DFT results

Within DFT-PBEsol, the (001) surface plane of lanthanum orthoantimonate (Pbcn, no. 60) (7.7 Å film) is found to have a specific surface energy of 1.16 J/m^2.
Within DFT (LDA), In2ScAlAs4 (P3m1) is found to have a theoretical bandgap energy of 0.46 eV.
Co2B (I4/mcm) was studied in DFT (LDA), where its net magnetic moment μ equals 0.67 μB per atom. As measured, Co2B (I4/mcm) has a saturation moment per atom of 0.5222 μB (single crystal, easy-axis spontaneous magnetization from Arrott-Belov plots).
Within PET-OMAD-S (machine-learned potential), baddeleyite-type TaNO is found to have an atomic volume of 10.6 Å³ per atom. Experiment gives it a volume of 10.76 Å³/atom (diffraction).